Computed values

When cinnabar-type HgSe is calculated with rev-vdW-DF2 (remark: without LO-TO splitting), the highest optical phonon frequency at Γ is 202 cm^-1. As measured, HgSe (F-43m) has a highest zone-centre phonon of 133 cm⁻¹ (90 K, Raman scattering).
We ran MACE-MPA-0+D3(BJ) (machine-learned potential) on MgGeN2 [R-3m] (+2% biaxial strain in the (0001) plane) and found that its lowest optical phonon frequency at Γ (imaginary shown as negative) is 183.3 cm^-1.
We ran DFT (r2SCAN) on V4FeS8 [F-43m] and found that its electronic DOS in a window of about ±0.4 eV centered on the Fermi energy is 0.358 states/eV per atom, its spin polarization near the Fermi level is -43.48 % and its highest spin magnetic moment among all atomic sites is 3.572 Bohr magnetons.
We ran DFT (LDA) on intermetallic Zr<sub>4</sub>AgCu [C2/m] (remark: doubtful: it includes the strain energy of another functional's geometry) and found that its formation energy per atom is -0.11 eV per atom.
When intermetallic Ta<sub>2</sub>W<sub>3</sub> [Fmmm] (+1.2% equibiaxial strain in (010)) is calculated with PW91, the calculated energy gap is 0.00 eV.
When YLuAl2O6 (yttrium lutetium aluminum oxide) [P-3m1] (under biaxial strain of -1% in the (10-10) plane) is calculated with DFT-PBEsol, the CBM effective mass is 0.38 m_e.
When HfMo2ReS8 [P3m1] (-4.5% uniaxial strain along [0001], other dimensions held) is calculated with DFT (LDA), the net magnetic moment μ is 0.01 μB/atom.
When Cu<sub>2</sub>OSe [P-4m2] (sheared by +4.5% between the [100] and [001] axes) is calculated with MACE-MPA-0 (machine-learned potential), the strain-induced change in total energy is 0.331 meV/atom and the shear stress is 0.152 GPa.
When yttrium aluminum nitride (YAl<sub>2</sub>N<sub>3</sub>) [P-3m1] is calculated with PET-OMAD-S (machine-learned potential), the volume is 10.2 A^3/atom.
When WNbC2 [R-3m] is calculated with DFT-PBE, the crystal density is 11.54 g cm⁻³, the ⟨d<sub>NN</sub>⟩ is 2.202 Å, the unit-cell parameter a is 3.130 Å, the c-axis lattice parameter is 15.30 Å and the mean bond length between the W site and its 6 nearest neighbours is 2.192 Å.
We ran DFT (r2SCAN) on FeSbS2Te2 [P-6m2] and found that its electronic DOS in a window of about ±0.2 eV centered on the Fermi energy is 0.571 states/eV per atom, its spin polarization near the Fermi level is 6.36 % and its highest spin magnetic moment among all atomic sites is 2.117 Bohr magnetons.
When GaAlNP [P3m1] is calculated with DFT-PBE (remark: without LO-TO splitting), the highest optical phonon frequency at Γ is 644 cm^-1.
When hafnium titanium chromium nitride (Hf<sub>2</sub>Ti<sub>2</sub>CrN<sub>5</sub>) [Imm2] is calculated with DFT (LDA) (remark: doubtful), the highest spin magnetic moment among all atomic sites is 2.045 Bohr magnetons.
We ran DFT (r2SCAN) on K2Sn2Se5 [C2/c] and found that its CBM effective mass is 0.25 m_e.
We ran DFT (LDA) on barium strontium titanium oxide (BaSrTi<sub>2</sub>O<sub>6</sub>) [P4/mmm] (remark: doubtful: it includes the strain energy of another functional's geometry) and found that its formation energy per atom is -3.50 eV per atom.
When SnGeSeTe [Pmn2<sub>1</sub>] is calculated with DFT (LDA), the volume is 25.9 A^3/atom.